Calculated properties

r2SCAN+rVV10 predicts that SrCaIr2Fe2Si4 [C222] has an average DOS within approximately ±0.2 eV of the Fermi level of 0.593 states/eV per atom. GGA-PBEsol gives Na2Rh [Fm-3m, No. 225] (under 1 GPa) an average DOS within approximately ±0.2 eV of the Fermi level of 1.962 states/eV per atom, a mean Fermi speed of 1.315 10⁵ m/s, a spin polarization around the Fermi energy of -49.47 % and a largest local magnetic moment (spin contribution) of 0.371 μ_B. PET-OMAD-S (machine-learned potential) predicts that HgAl2Se2 [R-3m, No. 166] (remark: doubtful: it relaxed to a cell whose proportions differ from the given one's by over 8%) has a lowest optical-branch frequency at the BZ center (negative for an imaginary mode) of 18.90 1/cm. WC predicts that Rb2AgRhH6 [P-3m1, No. 164] (biaxially strained by -4.5% in the (0001) plane) has a calculated E_g (direct) of 2.329 eV. r²SCAN predicts that NaAgLiSb [P63mc, No. 186] (biaxially strained by -0.5% in the (0001) plane) (remark: without LO-TO splitting) has a highest phonon wavenumber at q = 0 (without LO–TO splitting) of 336 1/cm. GGA-PBEsol gives ScIn2Te2S2 [Cm, No. 8] an E_form of -0.75 eV atom⁻¹. OFR2 gives Rb3Ag3Sb2 [R-3m, No. 166] a hole effective mass m_h* harmonically averaged over directions of 0.699 m0. MACE-MPA-0 (machine-learned potential) gives Ti4ZrN4 [I4/m, No. 87] (biaxially strained by -1.5% in the (001) plane) a V/N of 11.0 A^3/atom. PET-OMat-S (machine-learned potential) predicts that InAl2NAs2 [Imm2, No. 44] (biaxially strained by -1.5% in the (100) plane) has a strain energy per atom of 4.897 meV/atom and a half-trace of the in-plane stress tensor (compression negative) of -2.572 GPa. r2SCAN+D3(BJ)-ATM gives ScZn2 [Fd-3m, No. 227] an E_form of -0.41 eV atom⁻¹. DFT-LDA predicts that Ag2MgSnS3Se [Cm, No. 8] (remark: doubtful: the gap is so narrow that the bands may be inverted) has an effective mass of electrons of 0.07 m0. r²SCAN predicts that Nb2PtPd3 [Pmm2] has a V/N of 15.6 A^3/atom. GGA-PBEsol predicts that LiSeSbS [Pm, No. 6] ([001]–[010] shear strain: +4.5%) has a calculated band gap of 0.00 eV. HSE06+D3(BJ) gives CuSiO3 [Pmma] (-3% uniaxial strain along [010]) (remark: not the ground state) a calculated band gap of 3.74 eV. In the lab, unstrained CuSiO3 (dehydrated dioptase, R-3) shows a band gap of 3.52 eV (powder, 300 K, UV-VIS reflectance). optB88-vdW gives RbAgH2I4 [I222, No. 23] a V/N of 34.1 A^3/atom. r²SCAN gives HfS2 [Pbca, No. 61] a volumetric mass density of 6.834 g/cc, a ⟨d_NN⟩ of 2.531 Å, a unit cell dimension a of 6.155 Å, a b of 11.99 Å, a unit-cell edge length c of 6.391 Å and an average distance from the Hf site to its 7 nearest neighbors of 2.611 Å. In the lab, HfS2 (hexagonal, P-3m1) shows a density of 6 g/cm³. optPBE-vdW predicts that Ni3Rh [Pm-3m, No. 221] has a V/N of 11.9 A^3/atom. GGA-PBEsol gives MgCd2S3 [P-3m1, No. 164] a lowest optical-branch frequency at the BZ center (negative for an imaginary mode) of 78.81 1/cm, an average high-frequency dielectric constant of 7.877, a zero-frequency electronic refractive index (directional average) of 2.807 and a n_e − n_o of -0.024. r²SCAN predicts that SrTi2Ir3 [P4/mmm, No. 123] (lattice parameters set to LaTi2Ir3 values) has an average DOS within approximately ±0.2 eV of the Fermi level of 0.557 states/eV per atom. PET-OMat-S (machine-learned potential) gives ordered Mg0.5Zn0.5S [P3m1, No. 156] (under 8 GPa) a V/N of 19.5 A^3/atom. GGA-PBEsol gives La2PdIrAl4 [Amm2, No. 38] a lowest optical-branch frequency at the BZ center (negative for an imaginary mode) of 71.13 1/cm. r²SCAN predicts that MoRh [P-6m2, No. 187] has a ρ(300 K) of 13.8 μΩ·cm. HSE12s+SOC gives TaZrC2 [Pmmn, No. 59] (lattice parameters set to TaNbC2 values) an average DOS within approximately ±0.2 eV of the Fermi level of 0.209 states/eV per atom. GGA-PBEsol gives RuAuF6 [R-3] (remark: not the ground state) a second-order elastic constant C11 of 17.51 GPa, a second-order elastic constant C12 of 13.20 GPa, a second-order elastic constant C13 of 15.12 GPa, a second-order elastic constant C33 of 29.08 GPa, a second-order elastic constant C44 of -0.99 GPa and a largest local magnetic moment (spin contribution) of 1.557 μ_B. GAM gives Co4Pt [Immm] an average DOS within approximately ±0.2 eV of the Fermi level of 1.144 states/eV per atom, a spin polarization around the Fermi energy of -75.49 % and a largest local magnetic moment (spin contribution) of 1.955 μ_B. r²SCAN predicts that MnCoNiSn [F-43m, No. 216] (lattice parameters set to MnCoNiAl values) (remark: without LO-TO splitting) has a highest phonon wavenumber at q = 0 (without LO–TO splitting) of 312 1/cm. DFT-LDA gives Co2Al2SnSi [Imma] (remark: doubtful: it includes the strain energy of another functional's geometry) an E_form of -0.33 eV atom⁻¹. HSE gives K2Te [P4/nmm] a V/N of 42.3 A^3/atom. Experiment gives K2Te (Fm-3m) a volume of 46.50 Å³/atom (diffraction). r²SCAN gives NbVFe [Imma, No. 74] (biaxially strained by +1.2% in the (010) plane) a maximum distance from Nb to its first-shell neighbors of 3.044 Å and a strain perpendicular to the (010) plane of -0.917 %. GGA-PBEsol predicts that Sr2LuSbO6 [C2/m, No. 12] has a static relative permittivity of 20.1. In the lab, Sr2LuSbO6 (cubic) shows a static permittivity of 11.3 (at 1 MHz). r2SCAN+rVV10 predicts that ZrPb2S5Se [P3m1, No. 156] has a V/N of 24.5 A^3/atom. r2SCAN+D3(BJ) gives ordered W0.75Mo0.25S1.25Se0.75 [P3m1, No. 156] (ε_[11-20] = +1.6%, uniaxial) a strain energy per atom of 3.140 meV/atom and a uniaxial stress (tension positive) of 3.273 GPa.